Computed values

| Compound | Symmetry | System | Method | Mean atomic volume [Å³/atom] | experimental value |
|---|---|---|---|---|---|
| orthorhombic GaAl2As3 | Imm2 | -3.6% uniaxial strain along [100] | MACE-MPA-0 (machine-learned potential) | 23.1 | - |
| rhombohedral ordered CdI1.5Cl0.5 | R-3m | +1.6% biaxial strain in the (0001) plane | PBE+D3(BJ) | 34.2 | - |
| Sc3GaN4 | P4/mmm | - | DFT (PBEsol) | 10.8 | - |
| beta-tridymite SiO2 | P63/mmc | - | DFT-LDA | 16.9 | volume 15.23 Å³/atom (diffraction) |
| monoclinic Sn4Ge3Si5 | Cm | +1% biaxial strain in the (100) plane | SevenNet-l3i5 (machine-learned potential) | 27.6 | - |
| B5N2Sb3 | Imm2 | - | PET-MAD-S 1.6 (machine-learned potential) | 12.6 | - |
| monoclinic TlAu7O4 | C2/m | - | SevenNet-l3i5 (machine-learned potential) | 19.0 | - |
| cubic Ni3Sb | Pm-3m | - | CHGNet 0.3.0 (machine-learned potential) | 12.9 | Ni3Sb (Pmmn): volume 13.02 Å³/atom (diffraction) |